Calculated properties

r2SCAN run on ZnAuCsSe2 (Cmme, #67) finished: calculated band gap = 2.24 eV
HSE06 run on Ga3In3SbAs5 (Pmm2, #25) finished: conduction-band effective mass = 0.03 mₑ
LDA run on AuMg2N (R3m, #160) finished: formation energy from the elements = -0.83 eV/atom
LDA run on MgS2 (Pa-3, #205), -1% biaxial strain in the (001) plane finished: calculated minimum direct energy gap = 2.430 eV
r2SCAN run on SnCo2Ti (Fm-3m, #225), on the lattice of HfCo2Sn finished: magnetic moment per atom = 0.50 μ_B/atom [experiment: SnCo2Ti (Fm-3m): net moment = 0.492 μB/atom (at 5 K, by SQUID magnetometry, on a polycrystal)]
LDA run on Hf4N4SO (Cmmm, #65) finished: V/N = 17.9 A^3/atom
PET-OMat-S (machine-learned potential) run on hexagonal Pd2Ge (P-62m) finished: formation energy from the elements = -0.53 eV/atom
RPA@r2SCAN run on CoHf2 (I4/mcm, #140) finished: formation energy from the elements = -0.23 eV/atom
SevenNet-0 (machine-learned potential) run on TiIrRhSn (I-4m2) (remark: without LO-TO splitting) finished: ω_max(Γ) = 175 cm^-1
r2SCAN run on Sn2Si3C4Ge (R3m, #160), at 3 GPa (remark: without LO-TO splitting) finished: ω_max(Γ) = 829 cm^-1
r2SCAN run on Fe2Ir2CaSrSi4 (C222, #21) (remark: without LO-TO splitting) finished: ω_max(Γ) = 452 cm^-1
HSE06 run on LiTa2 (P21/m, #11), at 20 GPa finished: DOS within ~0.2 eV of E_F = 0.595 states/eV per atom
PBEsol run on Sb2SeSTe (Cc, #9) finished: hole eff. mass (directional harmonic avg.) = 0.487 mₑ, Hill-averaged shear modulus G_H = 10.38 GPa, E_Hill = 25.53 GPa, Poisson's ratio (Hill) = 0.230, polycrystalline longitudinal sound velocity = 2.311 km/s
r2SCAN run on HfAg2LiNaS4 (P-42m, #111), -1% biaxial strain in the (001) plane finished: static dielectric constant = 6.3
PBEsol run on PtPdSi2 (Pmn21, #31), on the lattice of CoPtSi2 finished: calculated band gap = 0.00 eV
r2SCAN+D3(BJ) run on Zr2W2S7Se (P3m1, #156) finished: formation energy from the elements = -1.18 eV/atom
WC run on Sr2CdAu (Amm2) finished: DOS within ~0.2 eV of E_F = 0.650 states/eV per atom, average Fermi velocity = 4.423 10⁵ m/s
r2SCAN-L run on PtPd2 (Cmcm) finished: DOS within ~0.2 eV of E_F = 2.016 states/eV per atom
r2SCAN run on CuGeP2 (I-42d, #122), -1% biaxial strain in the (001) plane finished: DOS within ~0.2 eV of E_F = 0.484 states/eV per atom, E(ε) − E(0) = 1.188 meV atom⁻¹, mean in-plane stress (negative in compression) = -1.022 GPa
LDA run on GaB3N4 (Pm, #6) (remark: doubtful: it includes the strain energy of another functional's geometry) finished: formation energy from the elements = -1.25 eV/atom
MS2 run on PbCs2Cl2At2 (I4/mmm, #139) finished: conduction-band effective mass = 0.34 mₑ
PBEsol run on GaCsS2-mC16 finished: V/N = 30.2 A^3/atom [experiment: volume = 30.83 Å³/atom (diffraction)]
LDA run on Sn2ZnCoO6 (R3, #146) (remark: doubtful: it includes the strain energy of another functional's geometry) finished: formation energy from the elements = -1.64 eV/atom
HISS run on ordered Ta2.5Nb0.5Ru (I4/mmm, #139) finished: incompressibility = 253 GPa
vdW-DF-cx run on quaternary Heusler CoFeVSi finished: magnetic moment per atom = 0.48 μ_B/atom [experiment: CoFeVSi (alloy, Fm-3m): saturation moment per atom = 0.525 μB (film, 10 K, saturation magnetisation)]
r2SCANh run on Pb2Sn2CdTe5 (P3m1) finished: calculated minimum direct energy gap = 1.371 eV
r2SCAN run on Al3NiCuRu (P3m1, #156) finished: electron-phonon resistivity at 300 K = 17.2 uOhm cm
r2SCAN run on ZnCuNiLa (R3m, #160), on the lattice of YNiCuZn finished: DOS within ~0.2 eV of E_F = 0.625 states/eV per atom, average Fermi velocity = 4.393 10⁵ m/s, Drude ħω_p (rms average over x, y and z) = 4.730 eV, free-carrier plasma energy in the ab plane = 5.283 eV, ω_p ∥ c = 3.363 eV, mean ρ_0 × λ over crystal directions = 11.82 10⁻¹⁶ Ω m²
r2SCAN run on AlAuMg2Te4 (I-42m, #121) finished: static dielectric constant = 9.8
PBEsol run on PtCaSe6 (P-1, #2), on the lattice of BaPtSe6 (remark: doubtful) finished: relative permittivity ε_r (electronic contribution, averaged over directions) = 12.52, long-wavelength index of refraction (isotropic average) = 3.538
optB88-vdW run on PdRuAs (F-43m, #216) (remark: without LO-TO splitting) finished: ω_max(Γ) = 229 cm^-1
PBEsol run on TiRaO3 (Pm-3m, #221) finished: lowest q = 0 optical phonon frequency ν_opt (minus sign if imaginary) = -266.7 cm^-1, relative permittivity ε_r (electronic contribution, averaged over directions) = 6.937, long-wavelength index of refraction (isotropic average) = 2.634, extraordinary minus ordinary refractive index = 0.000